Formula; Space group; System; Functional; Remark; Volume [Å3/atom]; experiment
O4 Se1 V1; P2_1/c; antiferromagnetic order between adjacent (010) planes; r2SCAN; -; 12.9; -
magnesium germanium nitride (MgGeN2); R-3m; (0001) biaxial strain, ε = +2%; MACE-MPA-0+D3(BJ) (machine-learned potential); -; 9.9; -
Co6 Ge3 Si3 Zr1; P-6m2; ε_[1-100] = +1.6%, uniaxial; MACE-MPA-0 (machine-learned potential); -; 12.9; -
As1 Ba1 Hg1; P6_3/mmc; -; PET-OMAD-S (machine-learned potential); -; 29.5; -
Ag1 Al2 Cu1; Pmm2; -; MACE-MPA-0 (machine-learned potential); -; 15.1; -
Hf1 Mo1 N2; P-3m1; (11-20) biaxial strain, ε = -0.8%; SevenNet-l3i5 (machine-learned potential); -; 11.2; -
zirconium germanate (ZrGeO4); Pmn2_1; (100) biaxial strain, ε = +3%; r2SCAN; -; 11.6; unstrained ZrGeO4 (I41/a): volume 10.41 Å³/atom (diffraction)
Au1 Cu1 Sn2; P-3m1; (0001) biaxial strain, ε = -0.8%; PBE; -; 21.2; -
Cd2 P2 Pb1; P-4m2; -; vdW-DF-cx; -; 22.9; -
maricite sodium manganese(II) phosphate; -; -; r2SCAN; not the ground state; 11.8; volume 11.46 Å³/atom (diffraction)
15R-silicon carbide; -; -; revTPSS; -; 10.3; SiC (P3m1): volume 10.34 Å³/atom (diffraction)
vanadium dioxide(B); -; -; PBE; -; 11.5; volume 11.42 Å³/atom (diffraction)
AlH3; R-3c; -; r2SCAN; -; 8.2; AlH3 (Pnnm): volume 9.52 Å³/atom (293 K, diffraction)
N6 Nb5 Zr1; R32; (10-10) biaxial strain, ε = +3%; r2SCAN; -; 11.3; -
Cd3HgTe4; P-43m; at 2 GPa; PET-OMAD-S (machine-learned potential); -; 32.9; -
O5 Sn1 W1; Pmc2_1; -; PBEsol; -; 13.2; -
Bi1 Li2 S4 Sb1; Pmma; -; PET-OMAD-S (machine-learned potential); -; 20.2; -
O9 Re1 W2; P-3m1; ε_[11-20] = -3%, uniaxial; LDA; -; 13.3; -
Cd1 Mg2 O3; Immm; (001) biaxial strain, ε = -1.5%; PET-OMat-S+D3(BJ) (machine-learned potential); -; 10.6; -
SnReS4; P-6m2; -; r2SCAN+rVV10; -; 20.3; -
Pd2NiSi6; I4/mmm; -; PET-OMat-S (machine-learned potential); -; 15.3; -
Be2 Bi1 I1; P3m1; -; LDA; -; 25.0; -
C4 Ge1 Si5; R3m; at 2.5 GPa; PET-OMat-S (machine-learned potential); -; 12.4; -
Hf2 Mo3 N6 W1; P3m1; at 4.5 GPa; PBEsol; -; 10.3; -
Ta5NbC6; Pmmm; -; PET-MAD-S 1.6 (machine-learned potential); -; 11.1; -
bismuth monoselenide (BiSe); P6_3/mmc; -; GFN1-xTB (tight binding); -; 24.5; BiSe (Fm-3m): volume 26.87 Å³/atom (diffraction)
TaNbAsP; Imm2; +1.5% biaxial strain in the (010) plane; PET-OMat-S (machine-learned potential); -; 17.2; -
MoSi4C5; P3m1; +1.5% uniaxial strain along [0001]; PBEsol; -; 10.9; -
hafnia (HfO2); Pca2_1; (001) biaxial strain, ε = -1%; SevenNet-0 (machine-learned potential); -; 11.1; unstrained HfO2 (P21/c): volume 11.53 Å³/atom (diffraction)
Ga1 Ni1 Ti1; P-62m; -; r2SCAN; -; 13.6; volume 14.08 Å³/atom (diffraction)
S2 Se2 Ta1 Ti1; C2/m; (100) biaxial strain, ε = -1.5%; PBE+D3(BJ); -; 19.2; -
As1 In2 P1; P-4m2; -; PBE; -; 27.9; -